Computed values

Within rVV10, a sheet of alpha-GeS (thickness 1 layer) is found to have an E_vac − E_VBM of 5.12 eV. Experimentally, GeS (orthorhombic (GeS-type, Pnma)) has an ionisation energy of 5.7 eV (photoemission).

A sheet of HfSSe (P-3m1) (2 layers) was studied in LDA (remark: doubtful), where its E_vac − E_VBM equals 5.84 eV.

A sheet of 3R-MoSe2 (thickness of 2 layers) was studied in LDA (remark: doubtful), where its E_vac − E_VBM equals 5.31 eV.

Within PBEsol, rhombohedral Sn2CGe(11-20) surface (R3m, rhombohedral) (6.0 Å slab) is found to have an E_vac − E_VBM of 4.34 eV.